Simulation summary

CsRbHOCl (space group P1), +0.75% biaxial strain in the (001) plane
functional: evGW0@r2SCAN
calculated electronic band gap: 6.0 eV

monoclinic BaZrAs$_{2}$O$_{8}$ (space group C2/m, monoclinic), with the lattice vectors of BaTiAs$_{2}$O$_{8}$
functional: DFT (r2SCAN)
calculated electronic band gap: 4.4 eV

tetragonal Ca$_{2}$CdNSb (space group P4/mmm, tetragonal)
functional: hybrid DFT (HSE06)
calculated electronic band gap: 0.0 eV

tetragonal W$_{4}$MoC$_{4}$ (space group I4/m, tetragonal), with the lattice vectors of Ta$_{4}$MoC$_{4}$
functional: DFT (PBEsol)
calculated electronic band gap: 0.0 eV

orthorhombic KLiO (space group Cmce, orthorhombic), under +2.25% shear between [100] and [010]
functional: evGW0@r2SCAN
calculated electronic band gap: 5.1 eV

trigonal MgCd$_{3}$Hg$_{2}$Se$_{6}$ (space group P3m1, trigonal)
functional: DFT (PBEsol)
calculated electronic band gap: 0.0 eV

tetragonal SrTiN$_{2}$ (space group P4/nmm, tetragonal)
functional: mBJ
calculated electronic band gap: 1.6 eV
measured: band gap = 1.63 eV (polycrystal, optical absorption edge)

LiNbPtCd (space group F-43m), on the lattice of LiNbPtZn
functional: LC-ωPBE
calculated electronic band gap: 5.3 eV